Na2TiCrSe4 (space group P2/m)
functional: WC
remark: doubtful
near-Fermi-level density of states (DOS, window half-width ≈ 0.2 eV): 0.411 states/eV per atom

hexagonal YCuP (space group P-62m)
functional: r2SCAN+SOC
E_f: -0.89 eV atom⁻¹

Fe3CoB2 (space group Fmm2)
functional: SCAN
calculated bandgap: 0.00 eV

rhombohedral Na3ZnF6 (space group R3)
functional: r2SCAN+SOC
calculated bandgap: 0.00 eV

orthorhombic MoNi2 (space group Cmcm)
functional: PBEsol
cell volume per atom: 11.9 Å³/atom

triclinic ZnPSeS2 (space group P-1)
functional: r2SCAN+D3(BJ)
calculated bandgap: 2.24 eV

orthorhombic MgTa2O5 (space group Cmcm)
functional: LDA
remark: doubtful: it includes the strain energy of another functional's geometry
E_f: -2.81 eV atom⁻¹

Pd7Al (space group Fm-3m)
functional: PBEsol
remark: without LO-TO splitting
top zone-centre optical mode: 252 cm-1

trigonal SrNi2F6 (space group P-31m)
functional: r2SCAN0
cell volume per atom: 13.7 Å³/atom

hexagonal zirconium carbide (ZrC) (space group P6/mmm)
functional: SevenNet-0 (machine-learned potential)
remark: without LO-TO splitting
top zone-centre optical mode: 780 cm-1

trigonal SnSi3Ge4 (space group P3m1)
functional: PET-MAD-S 1.6 (machine-learned potential)
remark: without LO-TO splitting
top zone-centre optical mode: 462 cm-1

tetragonal AgZn2AlSe4 (space group I-42m)
functional: vdW-DF3-opt2
hole conductivity effective mass (directional harmonic mean): 0.287 m_e

GaInAl2O6 (space group P-3m1)
functional: SevenNet-l3i5 (machine-learned potential)
remark: without LO-TO splitting
top zone-centre optical mode: 694 cm-1

trigonal SiSbH (space group P3m1)
functional: PBEsol on HSE06 bands with spin–orbit coupling
one-third of the trace of the electron mobility tensor at room temperature: 402.9 cm²/Vs
electron mobility in the ab plane at room temperature: 486.9 cm²/Vs
300 K electron mobility along the crystallographic c-axis: 235.0 cm²/Vs
hole mobility at room temperature averaged over x, y and z: 730.4 cm²/Vs
hole mobility in the ab plane at room temperature: 1078 cm²/Vs
out-of-plane (c-axis) hole mobility at room temperature: 34.27 cm²/Vs

tetragonal TiRhAg2Al8 (space group P422)
functional: optB88-vdW
near-Fermi-level density of states (DOS, window half-width ≈ 0.4 eV): 0.472 states/eV per atom

W2O2ClF5 (space group C2/m)
functional: r2SCAN+rVV10
theoretical density: 6.359 g cm⁻³
average nearest-neighbor distance ⟨dNN⟩: 1.934 Å
cell length a: 5.796 Å
cell length c: 5.760 Å
β angle of the conventional unit cell: 95.73 °
average nearest-neighbor distance for fluorine atoms: 1.900 Å

trigonal Hf2N2S (space group P-3m1)
functional: PBEsol
cell volume per atom: 13.9 Å³/atom

cubic KSrAs (space group F-43m)
functional: LDA
hole conductivity effective mass (directional harmonic mean): 1.157 m_e
isotropic shear modulus μ (Hill approximation): 14.47 GPa
VRH Young's modulus: 37.34 GPa
single-crystal elastic constant C11: 55.10 GPa
single-crystal elastic constant C12: 16.91 GPa

monoclinic GaIn2B2As5 (space group Cm)
functional: rev-vdW-DF2
remark: doubtful: it includes the strain energy of another functional's geometry
E_f: 0.10 eV atom⁻¹

rhombohedral SrMgSeTe (space group R3m)
functional: r2SCAN
theoretical density: 4.639 g cm⁻³
average nearest-neighbor distance ⟨dNN⟩: 2.964 Å
cell length a: 4.314 Å
cell length c: 21.22 Å
average distance from the Mg site to its 6 nearest neighbors: 2.930 Å

orthorhombic Y2ScInN4 (space group Pmmm), at 5 gigapascals
functional: AK13
calculated min. direct gap: 1.434 eV

trigonal MoTiSi3C5 (space group P3m1)
functional: LDA
near-Fermi-level density of states (DOS, window half-width ≈ 0.2 eV): 0.322 states/eV per atom

rhombohedral NaLuSe2 (space group R-3m)
functional: MACE-MPA-0 (machine-learned potential)
remark: without LO-TO splitting
top zone-centre optical mode: 172 cm-1

triclinic SnPbCl4 (space group P-1)
functional: SevenNet-l3i5 (machine-learned potential)
E_f: -1.12 eV atom⁻¹

SbTaO4 (space group Cmc21)
functional: r2SCAN+D3(BJ)-ATM
calculated min. direct gap: 3.318 eV
lab value: SbTaO4 (Pna21): band gap = 3.7 eV (powder, diffuse reflectance)

monoclinic OsHBr6 (space group C2/m), at 4 gigapascals
functional: rVV10
cell volume per atom: 23.0 Å³/atom

LaAlO3 (space group P21/m)
functional: r2SCAN
calculated bandgap: 4.82 eV
lab value: LaAlO3 (perovskite): band gap = 5.6 eV (d-state bandgap)

B4PAs2Sb (space group Pmm2), +1% biaxial strain in the (100) plane, other dimensions held
functional: GLLB-SC
calculated bandgap: 0.94 eV

monoclinic WMoSe4 (space group Cm), at 6 gigapascals
functional: rVV10
cell volume per atom: 19.5 Å³/atom

monoclinic KRb3Tl2I6 (space group C2)
functional: SOGGA
cell volume per atom: 44.5 Å³/atom

monoclinic ScAlN2 (space group C2/m)
functional: PBEsol
E_f: -1.65 eV atom⁻¹

CaMo2O5 (space group P21/m), +3% biaxial strain in the (100) plane, other dimensions held
functional: PET-MAD-S 1.6 (machine-learned potential)
minimum optical phonon frequency ω_min at the Γ point (imaginary modes negative): 78.55 cm-1